Simulation summary

GdRh (Pm-3m) by DFT (r2SCAN) => volume 20.6 Å³/atom [lab value: volume 20.27 Å³/atom (diffraction)]
langasite-type Ca₃Ga₃TaSi₂O₁₄ by PBE0 => volume 12.4 Å³/atom [lab value: volume 12.35 Å³/atom (diffraction)]
Sr₄V₂O₄(Se₂O₅)(SeO₃)₄ (Fdd2) by PBE+U => volume 16.1 Å³/atom [lab value: volume 14.90 Å³/atom (296 K, diffraction)]
CrB-type NbB (Cmcm) by r2SCANh => volume 11.3 Å³/atom [lab value: volume 11.39 Å³/atom (diffraction)]
natrotantite (Na₂Ta₄O₁₁) by RPBE => volume 12.6 Å³/atom [lab value: volume 11.99 Å³/atom (diffraction)]
Cs₂HgSn₃Se₈ (P2₁2₁2₁) by PBE+D3 => volume 33.1 Å³/atom [lab value: volume 33.20 Å³/atom (293 K, diffraction)]
Sc₅Ga₃ (P6₃/mcm) by PET-OMATPES (a learned potential that was trained on r2SCAN), at its own relaxed structure and not DFT's => volume 21.1 Å³/atom
Li₂WO₄-I by B3LYP => volume 13.9 Å³/atom [lab value: volume 13.61 Å³/atom (diffraction)]
orthorhombic PtSi (Pnma) by B3LYP => volume 15.8 Å³/atom [lab value: volume 14.95 Å³/atom (diffraction)]
K₃Mo₁₀O₃₀ (C2/m) by r2SCAN+rVV10 => volume 13.8 Å³/atom [lab value: volume 14.08 Å³/atom (diffraction)]
CoB (Pnma) by DFT (LDA) => volume 7.3 Å³/atom [lab value: volume 7.86 Å³/atom (diffraction)]
anosovite-type Ta₃N₅ by r2SCAN0 => volume 12.6 Å³/atom [lab value: volume 12.82 Å³/atom (diffraction)]